First-principles data

[HSE06] Sn2Zn4SSe5 (space group Cm, no. 8): V/N = 25.9 Å^3/atom
[PBEsol] Pb2CdSnS4 (space group P4mm, no. 99): V/N = 23.9 Å^3/atom
[HSE06+D3] xenon (space group Fm-3m, no. 225): V/N = 71.9 Å^3/atom
[PBEsol] B2 MnPd, -2% biaxial strain in the (111) plane (remark: not the ground state): V/N = 14.1 Å^3/atom [lab value: unstrained MnPd (Pm-3m): volume 15.63 Å³/atom (diffraction)]
[PBEsol] Mn6ZnGe (space group P-6m2): V/N = 11.2 Å^3/atom
[HSE06] Mg2ZrRu4Ge (space group P4/mmm, no. 123): V/N = 14.8 Å^3/atom
[BEEF-vdW] TiMnAu6 (space group P4/mmm, no. 123): V/N = 18.2 Å^3/atom
[LAK] Na2LiAg3C6 (space group R32, no. 155): V/N = 19.8 Å^3/atom
[PBEsol] La4Bi3Te (space group P2/c, no. 13): V/N = 34.6 Å^3/atom
[HSE12] Ta3W3Ti2 (space group Immm, no. 71): V/N = 16.8 Å^3/atom
[optB88-vdW] YbPo (space group Fm-3m, no. 225): V/N = 33.3 Å^3/atom [lab value: volume 35.00 Å³/atom (diffraction)]
[B1WC] MgMo5Te8 (space group F-43m, no. 216): V/N = 25.8 Å^3/atom
[PBEsol] Co6Sn5Al (space group Cmmm, no. 65), spins ferromagnetic: V/N = 14.3 Å^3/atom
[HSE06] Sr3MoO6 (space group C2/m, no. 12), at 20 GPa: V/N = 12.9 Å^3/atom
[PET-MAD-S 1.6 (machine-learned potential)] HfTa2C (space group Cmmm, no. 65), +3% uniaxial strain along [100]: V/N = 16.3 Å^3/atom
[r²SCAN+rVV10] Pb2ZnO2Cl2 (space group C2/m, no. 12): V/N = 19.8 Å^3/atom
[vdW-DF-cx] chromium diarsenide (space group Pnnm, no. 58), spins parallel: V/N = 17.0 Å^3/atom
[rev-vdW-DF2] Mn2CAs2O2 (space group C2/m, no. 12): V/N = 16.2 Å^3/atom
[PBEsol] Au2Ag2Ga (space group Cmcm): V/N = 17.2 Å^3/atom
[r2SCAN] Pb3Si13 (space group R3m, no. 160): V/N = 23.2 Å^3/atom
[LDA] C4Cl4S3 (space group P-1, no. 2): V/N = 18.5 Å^3/atom [lab value: volume 21.18 Å³/atom (180 K, diffraction)]
[SG4] BaCaHgP2 (space group Cmc21, no. 36): V/N = 25.4 Å^3/atom
[PBEsol] Fe3Zn (space group Fm-3m): V/N = 11.5 Å^3/atom
[PBEsol] WCu4 (space group I4/m, no. 87): V/N = 12.3 Å^3/atom
[r2SCAN] Ni3AuSn2Sb (space group Cm, no. 8): V/N = 17.3 Å^3/atom
[GFN1-xTB (tight binding)] NbCo2NiSi5 (space group P3m1, no. 156), +1% uniaxial strain along [1-100]: V/N = 14.6 Å^3/atom
[GAM] NaTl2TaSe4 (space group I-42m, no. 121): V/N = 33.3 Å^3/atom
[LDA] CaCrS2 (space group P4/nmm, no. 129): V/N = 18.9 Å^3/atom
[BEEF-vdW] ScHf2TaC4 (space group P2/m, no. 10): V/N = 12.1 Å^3/atom
[r2SCAN] HfZr4Zn (space group P4/mmm, no. 123), -1.5% biaxial strain in the (100) plane: V/N = 21.3 Å^3/atom
[PET-OMat-S (machine-learned potential)] YPt2Sn2 (space group I4/mmm): V/N = 22.6 Å^3/atom
[SevenNet-l3i5+D3(BJ) (machine-learned potential)] AlSF (space group Amm2, no. 38): V/N = 17.5 Å^3/atom